Simulation summary

Q: What does MACE-MPA-0 (machine-learned potential) give for TeSe3O (P1, #1)?
A: The lowest zone-centre optic mode frequency (negative when imaginary) is 26.44 1/cm.

Task: estimate the r²SCAN result for CuGaCl4 (copper gallium chloride) (I-4, #82) (+1% biaxial strain in the (001) plane).
Answer: lowest zone-centre optic mode frequency (negative when imaginary) 56.51 1/cm, direction-averaged optical dielectric constant 3.106, long-wavelength refractive index n_∞ averaged over polarisation directions 1.762 and birefringence Δn (n_e − n_o) 0.062

Task: estimate the SOGGA result for PtNiGeSi (Pmm2, #25).
Answer: lowest zone-centre optic mode frequency (negative when imaginary) 133.6 1/cm

Task: estimate the PET-OMAD-S (machine-learned potential) result for scheelite-type calcium molybdate (I41/a, #88) (+3% uniaxial strain along [110]).
Answer: lowest zone-centre optic mode frequency (negative when imaginary) 106.3 1/cm

Task: estimate the AM05 result for AgSbS (C2/m, #12) (at 3 GPa).
Answer: lowest zone-centre optic mode frequency (negative when imaginary) 42.66 1/cm

Task: estimate the PBEsol result for InAl2P2Sb (Cm, #8) (+2.4% uniaxial strain along [100]).
Answer: lowest zone-centre optic mode frequency (negative when imaginary) 65.93 1/cm, directionally averaged lattice thermal conductivity κ_L at 300 K 18.07 W/m·K and average κ_L at 300 K (isotopically pure) 18.18 W/m·K

Q: What does PET-OMat-S (machine-learned potential) give for the Fe-Ni compound Fe5Ni (P4/mmm, #123) (-1.5% uniaxial strain along [001]) (remark: not the ground state)?
A: The lowest zone-centre optic mode frequency (negative when imaginary) is 73.64 1/cm.

Q: What does PBEsol give for ordered In0.75Al0.25As (P3m1, #156)?
A: The lowest zone-centre optic mode frequency (negative when imaginary) is 35.43 1/cm, the directionally averaged lattice thermal conductivity κ_L at 300 K is 14.82 W/m·K, the phonon thermal conductivity κ_ph in the plane normal to c at 300 K is 16.19 W/m·K and the average κ_L at 300 K (isotopically pure) is 14.83 W/m·K.

Q: What does r²SCAN give for ordered CdS0.8Te0.2 (I-4m2, #119)?
A: The lowest zone-centre optic mode frequency (negative when imaginary) is 30.68 1/cm, the directionally averaged lattice thermal conductivity κ_L at 300 K is 4.722 W/m·K, the phonon thermal conductivity κ_ph in the plane normal to c at 300 K is 5.490 W/m·K and the average κ_L at 300 K (isotopically pure) is 4.841 W/m·K.

Q: What does r²SCAN give for FeCuC5N6O (I4mm) (+2.4% biaxial strain in the (001) plane, other dimensions held)?
A: The lowest zone-centre optic mode frequency (negative when imaginary) is 34.96 1/cm.

Q: What does PET-OMat-S (machine-learned potential) give for MgSiO3 (Ibam) (+3.38% shear strain between [001] and [010])?
A: The lowest zone-centre optic mode frequency (negative when imaginary) is 23.08 1/cm.

Q: What does r²SCAN give for the Co-Rh-Ni-Mg compound Co2RhNi3Mg6 (Immm, #71)?
A: The lowest zone-centre optic mode frequency (negative when imaginary) is 83.91 1/cm.

Task: estimate the PBEsol result for Rb2AcYS4 (rubidium actinium yttrium sulfide) (P2/m, #10) (on the lattice of Rb2AcYSe4).
Answer: lowest zone-centre optic mode frequency (negative when imaginary) 43.05 1/cm, direction-averaged optical dielectric constant 4.559 and long-wavelength refractive index n_∞ averaged over polarisation directions 2.135

Q: What does r²SCAN give for In7PAs4Sb2 (R3m, #160)?
A: The lowest zone-centre optic mode frequency (negative when imaginary) is 22.87 1/cm, the directionally averaged lattice thermal conductivity κ_L at 300 K is 11.07 W/m·K, the phonon thermal conductivity κ_ph in the plane normal to c at 300 K is 11.86 W/m·K and the average κ_L at 300 K (isotopically pure) is 11.10 W/m·K.

Q: What does PBEsol give for TlAlCl2F4 (C2/m, #12)?
A: The lowest zone-centre optic mode frequency (negative when imaginary) is 69.18 1/cm, the direction-averaged optical dielectric constant is 3.213 and the long-wavelength refractive index n_∞ averaged over polarisation directions is 1.792.

Q: What does MACE-MPA-0 (machine-learned potential) give for NaCu3O2 (sodium copper oxide) (P-3m1, #164)?
A: The lowest zone-centre optic mode frequency (negative when imaginary) is -81.30 1/cm.

Task: estimate the r²SCAN result for β-tin (I41/amd, #141) (-2% biaxial strain in the (110) plane).
Answer: lowest zone-centre optic mode frequency (negative when imaginary) 47.34 1/cm, electron-phonon coupling constant λ 0.693 and electron mean free path at 300 K 9.903 nm
As measured, unstrained Sn (I41/amd) has an electron–phonon coupling constant of 0.72 (inversion of superconducting tunnelling spectra).

Q: What does HISS give for NiAs-type PtSn (P63/mmc, #194) (+1.5% biaxial strain in the (0001) plane)?
A: The lowest zone-centre optic mode frequency (negative when imaginary) is 72.01 1/cm.

Task: estimate the r²SCAN+D3(BJ) result for SO2 (Aea2) (at 1 GPa).
Answer: lowest zone-centre optic mode frequency (negative when imaginary) 76.90 1/cm

Task: estimate the r²SCAN result for LiTiCu4 (F-43m).
Answer: lowest zone-centre optic mode frequency (negative when imaginary) 91.63 1/cm

Q: What does PBEsol give for In4PN2Sb (Pm)?
A: The lowest zone-centre optic mode frequency (negative when imaginary) is 41.65 1/cm.

Q: What does r²SCAN+D3(BJ) give for TiPtS2Se2 (P-3m1) (at 1.5 GPa)?
A: The lowest zone-centre optic mode frequency (negative when imaginary) is 39.58 1/cm.

Task: estimate the PET-OMat-S (machine-learned potential) result for Ti2Ge (P63/mmc).
Answer: lowest zone-centre optic mode frequency (negative when imaginary) 128.3 1/cm

Task: estimate the HSE06 result for ordered CdSe0.5Te0.5 (I-42d, #122) (at 1.5 GPa).
Answer: lowest zone-centre optic mode frequency (negative when imaginary) 38.17 1/cm